Calculated properties

Compound, Space group, Theory, Volume per atom [Å³ per atom], observed
LaBiO2Te, #107, r²SCAN+rVV10, 21.0, -
Bi2GeS4, #166, r²SCAN+rVV10, 24.3, -
LuScCu4, #216, r2SCAN meta-GGA, 15.3, -
LiYH4, #50, r2SCAN meta-GGA, 10.9, -
Sc2V2O7, #227, r2SCAN meta-GGA, 10.3, -
BaPaTaO6, #149, r2SCAN meta-GGA, 17.2, -
GdSn2TaV8O28, #2, r²SCANh, 16.6, -
Ca2LaYGa2O8, #11, r2SCAN meta-GGA, 14.8, -
Al12Ge, #148, r2SCAN meta-GGA, 16.1, -
ScGaHfSe4, #11, r²SCAN+rVV10, 24.4, -
GeSiTe2, #186, r2SCAN meta-GGA, 28.4, -
Nb14Sn3Bi2, #99, r²SCAN+rVV10, 21.3, -
Sn2Te2Se, #12, r²SCAN+rVV10, 30.5, -
Rb2Sr8Te9, #166, vdW-DF-cx, 37.8, -
Rb2LaPd5As2, #63, r2SCAN meta-GGA, 23.5, -
Fe4SnSb, P-62m, r2SCAN meta-GGA, 18.5, -
Dy6H, #162, r2SCAN meta-GGA, 27.3, -
MgMo2O7, #14, r2SCAN meta-GGA, 15.8, volume = 15.68 Å³/atom (diffraction)
AlTaN2, P63mc, r2SCAN meta-GGA, 10.6, -
Bi2Ni5Co4S8, #12, r²SCAN+rVV10, 14.9, -
Tl3Si26, #160, r²SCAN+rVV10, 21.3, -
Zn2Ta2O7, #15, r²SCANh, 12.5, -
K4Ta2Se9, #2, r2SCAN meta-GGA, 32.0, -
Zr5Ti4N10, #2, r2SCAN meta-GGA, 11.3, -
Ti3WGe4Sb4, P4/nmm, r2SCAN meta-GGA, 18.6, -
Ca3MgSnTe5, #156, r²SCAN+rVV10, 32.6, -
Ba12HfO8(O2)6, #139, r2SCAN meta-GGA, 18.2, -
Sc2CI, #194, r²SCAN+rVV10, 18.6, -
K8Mg7InOF23, #99, r²SCAN+rVV10, 12.8, -
EuAg8Hg15B8Se32, #81, r²SCAN+rVV10, 23.9, -
Ba8O(O2)7, #12, HSE06 hybrid DFT, 17.1, -
Ga5Cr3O12, #11, r²SCAN+U, 10.5, -